Simulation summary

Task: estimate the TPSS result for TiPtSi (F$\bar{4}$3m, cubic) (at 2 gigapascals).
Answer: calculated smallest direct gap 1.860 eV

Task: estimate the GW (G₀W₀@PBEsol) result for Sr$_{2}$ZnPbTe$_{4}$ (P2/m, monoclinic).
Answer: calculated smallest direct gap 1.297 eV

Q: What does HSE06 give for Al$_{5}$P$_{2}$AsSb$_{2}$ (R3m, rhombohedral) (under biaxial strain of -3% in the (0001) plane, other dimensions fixed)?
A: The calculated smallest direct gap is 1.313 eV, the ΔE vs. the undeformed cell is 25.27 meV/atom and the direction-averaged in-plane stress σ$_{ip}$ (positive for tension) is -5.869 GPa.

Q: What does HSE06 give for Ge$_{2}$Si (I4$_{1}$/amd, tetragonal)?
A: The calculated smallest direct gap is 1.116 eV.

Task: estimate the HSE06 result for Al$_{2}$S$_{3}$ (C2/m, monoclinic).
Answer: calculated smallest direct gap 2.790 eV
In the lab, Al2S3 (P61) shows a band gap of 4.1 eV.

Task: estimate the evGW@r2SCAN result for ordered In$_{0.2}$Ga$_{0.8}$N (I$\bar{4}$m2, tetragonal).
Answer: calculated smallest direct gap 2.285 eV
Experiment gives In0.2Ga0.8N (alloy, P63mc) a band gap of 2.58 eV (film, 51 nm, band-edge photoluminescence peak).

Q: What does DSH give for Na$_{2}$MgZrTe$_{4}$ (P2/m, monoclinic)?
A: The calculated smallest direct gap is 0.908 eV.

Q: What does DD-r2SCANH give for CsRhSe2 (R-3m)?
A: The calculated smallest direct gap is 1.701 eV.

Task: estimate the MGGAC result for Ga$_{2}$AlPN$_{2}$ (Imm2, orthorhombic).
Answer: calculated smallest direct gap 0.899 eV

Q: What does HSE06 give for ordered Sn$_{0.5}$Ge$_{0.5}$O$_{2}$ (I$\bar{4}$m2, tetragonal) (biaxial ε$_{∥}$ = -2.4%, (001) plane)?
A: The calculated smallest direct gap is 3.867 eV.

Task: estimate the r2SCAN+D3(BJ) result for In$_{2}$P$_{2}$S$_{2}$Te$_{5}$Se (P1, triclinic) (+1% uniaxial strain parallel to [010]).
Answer: calculated smallest direct gap 0.982 eV

Task: estimate the LDA result for Li2LaAlO4 (I-42m).
Answer: calculated smallest direct gap 4.940 eV